DFT results

Crystal & Space group & Case & Method & Result & experiment \\
\hline
PdSi & P213 & - & PBEsol & volume 14.1 Å³/atom & PdSi (Pnma): volume = 14.51 Å³/atom (diffraction) \\
NiAs-type PtSb & P63/mmc & - & PET-OMat-S (machine-learned potential) & formation energy from the elements -0.42 eV per atom & formation enthalpy = -105 kJ/mol (298.15 K, direct synthesis calorimetry) \\
GeSnSe4 & - & sheet, on the lattice of HfSnSe4 & PBE & ionization energy 5.63 eV & - \\
beta-Si3N4 & P63/m & - & HSEsol & theoretical Eg (direct) 5.836 eV & Si3N4 (Fd-3m): band gap = 4.85 eV (powder, soft X-ray emission and absorption) \\